Formula; Space group; Case; experiment; Theory; Volume [A^3/atom]
HfZrMoAu; P4mm, no. 99; -; -; vdW-DF3-opt1; 19
MgLi₂SnTe₄; I-4, no. 82; -; -; rev-vdW-DF2; 33
CsKCd₂Cl₄Br₂; I4/mmm, no. 139; -; -; B3LYP; 32
Ba₂TiSnO₆; Fm-3m, no. 225; -; -; r2SCAN; 13
BaSO₄; Cmcm, no. 63; -; BaSO4 (Pnma): volume 14.44 Å³/atom (293 K, diffraction); r2SCAN; 17
ScGeSe₃; Cmc2₁, no. 36; under biaxial strain of -0.5% in the (010) plane; -; r²SCAN+rVV10; 24
PdAl₄Si; P4/mmm, no. 123; -; -; SCAN+rVV10; 17
α-B; R-3m, no. 166; 10 GPa; B (R-3m) at ambient pressure: volume 7.32 Å³/atom (diffraction); PBEsol; 7
Ag₃SeF₂; Immm, no. 71; -; -; LDA; 16
RbBa₂SbO; P4/mmm, no. 123; -; -; r2SCAN; 32
BaAu2GaGe; I-4m2; -2.25% biaxial strain in the (110) plane; -; SevenNet-0 (machine-learned potential); 24
Y₂CuAu; Fm-3m, no. 225; -; -; MS-PBEl; 22